Computed values

rutile-type ZnF2 / GGA-PBE / B_0: 98 GPa [measured: bulk modulus 110.54 GPa (rutile, 298 K, adiabatic, Hill average of single-crystal constants, ultrasonic pulse)]
hexagonal Ca2Y2CP2 [P-6m2] / PET-MAD-S 1.6 (machine-learned potential) / B_0: 63 GPa
PdCo2NiSi8 [C2/m] / GFN1-xTB (tight binding) / B_0: 128 GPa
rhombohedral CuAlSSe [R3m] / GGA-PBE / B_0: 35 GPa
orthorhombic ordered Si0.5Ge0.5 [Pmma] / LDA / B_0: 85 GPa
trigonal ordered Mg0.5Zn0.5O [P3m1] / PET-MAD-S 1.6 (machine-learned potential) / B_0: 132 GPa
cubic PbCNi3 [Pm-3m] / GGA-PBE / B_0: 161 GPa
alpha-BeSO4 / GGA-PBEsol / B_0: 32 GPa
Ti4SiGe3 [Cm] / MACE-MPA-0 (machine-learned potential) / B_0: 106 GPa
rhombohedral Ge3C [R3m] / PET-OMat-S (machine-learned potential) / B_0: 82 GPa
rhombohedral ordered AlSe0.5S0.5 [R3m] / PET-OMAD-S+D3(BJ) (machine-learned potential) / B_0: 38 GPa
cubic mercury selenide (HgSe2) [Pa-3] / LDA / B_0: 60 GPa
B1 HfN / LDA / B_0: 311 GPa [measured: bulk modulus 260 GPa]
PbSi4C5 [I-4] / PET-MAD-S 1.6 (machine-learned potential) / B_0: 197 GPa
hexagonal titanium rhenium germanide (TiReGe) [P-62m] / SevenNet-0 (machine-learned potential) / B_0: 196 GPa
cubic Laves phase LuAl2 / GGA-PBE / B_0: 84 GPa
YAg2GaH8 [I-4] / PET-MAD-S 1.6 (machine-learned potential) / B_0: 50 GPa
tetragonal In2BP2As [I-4m2] / MACE-MPA-0 (machine-learned potential) / B_0: 69 GPa
rhombohedral ZnGeN2 [R3m], constrained to the ZnSiN2 lattice / PET-MAD-S 1.6 (machine-learned potential) / B_0: 253 GPa
MgCu7S6Se2 [P3m1] / PET-MAD-S 1.6 (machine-learned potential) / B_0: 83 GPa
CuPt-type In0.5Ga0.5As / r²SCAN / B_0: 62 GPa
InAlSb2 [P-4m2] / r2SCAN+rVV10 / B_0: 52 GPa
tetragonal Au-In compound AuIn [P4/mmm], input structure: Cmmm, No. 65 / PET-OMat-S (machine-learned potential) / B_0: 64 GPa
orthorhombic ordered InP0.25As0.75 [Pmm2] / r²SCAN / B_0: 61 GPa
trigonal indium aluminum phosphide (InAl2P3) [P3m1] / GGA-PBE / B_0: 74 GPa
CdSiAs2 [Aem2] / PET-OMAD-S (machine-learned potential) / B_0: 62 GPa
Al2AsSb [P-4m2] / PET-OMAD-S+D3(BJ) (machine-learned potential) / B_0: 62 GPa
rhombohedral ordered Mg0.5Zn0.5SnO3 [R3] / GGA-PBEsol / B_0: 156 GPa
rhombohedral copper aluminum tin oxide (CuAlSn2O6) [R3] / MACE-MPA-0 (machine-learned potential) / B_0: 166 GPa
trigonal TaSi2C3 [P3m1] / PET-MAD-S 1.6 (machine-learned potential) / B_0: 209 GPa
tetragonal ordered InAs0.25Sb0.75 [P-4m2] / r²SCAN / B_0: 51 GPa
B2 AuZn [Pm-3m] / PBE+D4 / B_0: 137 GPa [measured: bulk modulus 138.4 GPa (single crystal, from measured elastic constants)]